| Compound | Symmetry | System | Theory | Remark | Result | experimental value |
|---|---|---|---|---|---|---|
| Ni2Cu3 | Immm | -1% biaxial strain in the (100) plane | HISS | - | mean in-plane normal stress in the tension-positive convention -3.070 GPa | - |
| tantalum vanadium carbide TaV2C2 | Immm | - | rVV10 | - | atomic volume 11.6 Å³/atom | - |
| Sr2ZnF6 | I4/mmm | - | hybrid DFT (HSE06) | - | ρ_calc 4.661 g/cm3; mean nearest-neighbour distance 2.198 angstrom; unit cell dimension a 4.011 angstrom; lattice parameter c 15.71 angstrom; mean Sr-site bond distance (CN = 4) 2.459 angstrom | - |
| lanthanum aluminum chloride LaAlCl6 | C2 | - | PET-OMAD-S+D3(BJ) (machine-learned potential) | - | formation energy from the elements -1.85 eV per atom | - |
| Ni-Au-Sn compound Ni2AuSn4 | R-3m | - | DFT (r2SCAN) | - | unit cell dimension a 4.241 angstrom; lattice parameter c 26.62 angstrom; ρ_calc 9.485 g/cm3; mean nearest-neighbour distance 2.640 angstrom; shortest Au nearest-neighbour distance 2.649 angstrom; maximum first-shell bond length around gold 2.868 angstrom | a = 4.226 Å (diffraction) |
| IrRhZnGa | F-43m | - | DFT (r2SCAN) | - | formation energy from the elements -0.55 eV per atom | - |
| Sn3GeO8 | Pmmm | +1% biaxial strain in the (010) plane | DFT (r2SCAN) | - | maximum first-shell bond length around oxygen 2.140 angstrom; out-of-plane strain normal to (010) -0.409 % | - |
| CO2 | Pbcn | - | HSE06+D3 | - | computed electronic band gap 8.34 eV | - |
| barium ruthenium oxide BaRuO3 | P21/m | - | DFT (LDA) | - | formation energy from the elements -2.10 eV per atom | - |
| C6H4N2Se | P21/c | - | PET-OMAD-S+D3(BJ) (machine-learned potential) | - | atomic volume 11.1 Å³/atom | volume = 12.63 Å³/atom (291 K, diffraction) |
| Zr5Co | Cmmm | - | hybrid DFT (HSE06) | - | atomic volume 20.8 Å³/atom | - |
| Cu3AsSeS3 | Amm2 | - | DFT (LDA) | - | D(E) averaged from about 0.4 eV below to about 0.4 eV above E_F 0.280 states/eV per atom | - |
| YMnC | P42/mmc | - | DFT (r2SCAN) | not the ground state | net spin moment 0.97 μ_B/atom | - |
| Ti-Co-Al compound Ti2Co3Al2 | R3m | - | EAM (force field) | doubtful: it relaxed to a cell whose proportions differ from the given one's by over 8% | elastic constant C44 41.71 GPa; ν_H 0.322; polycrystalline P-wave velocity 5.736 km/s; shear sound speed (polycrystalline) 2.939 km/s; Debye characteristic temperature from elastic data 401.7 K | - |
| ZnInAsTe | R3m | - | hybrid DFT (HSE06) | doubtful: it includes the strain energy of another functional's geometry | formation energy from the elements -0.48 eV per atom | - |
| chalcopyrite AgAlS2 | I-42d | - | hybrid DFT (HSE06) | - | computed minimum direct band gap 3.180 eV | band gap = 3.13 eV (chalcopyrite) |
| IrZn2Ge | P63/mmc | - | MACE-MPA-0 (machine-learned potential) | - | atomic volume 15.8 Å³/atom | - |
| calcium titanium oxide Ca2TiO4 | P4122 | - | hybrid DFT (HSE06) | - | unit cell dimension a 6.565 angstrom; lattice parameter c 8.802 angstrom; ρ_calc 3.362 g/cm3; mean nearest-neighbour distance 2.036 angstrom; shortest Ca nearest-neighbour distance 2.228 angstrom; maximum first-shell bond length around calcium 2.364 angstrom | - |
| Sc-Pd-Ag-In compound Sc4Pd2AgIn | R-3m | - | PET-OMat-S (machine-learned potential) | - | bulk modulus K 88 GPa | - |
| TaCr2BC | Pmc21 | - | hybrid DFT (HSE06) | doubtful: it includes the strain energy of another functional's geometry | formation energy from the elements 0.33 eV per atom | - |
| gallium sulfide Ga2S3 | I41md | -1% uniaxial strain parallel to [001] | PBEsol+D3 | - | orientationally averaged effective hole mass (harmonic average) 0.691 mₑ | - |
| SrHfGe2O6 | F-43m | - | hybrid DFT (HSE06) | - | atomic volume 12.0 Å³/atom | - |
| La-Y-Mn-Sn compound La2YMn4Sn4 | Immm | - | DFT-PBEsol | not the ground state | atomic volume 22.1 Å³/atom | - |
| Cs2SnF2Br4 | C2/m | - | LAK | - | computed electronic band gap 3.20 eV | - |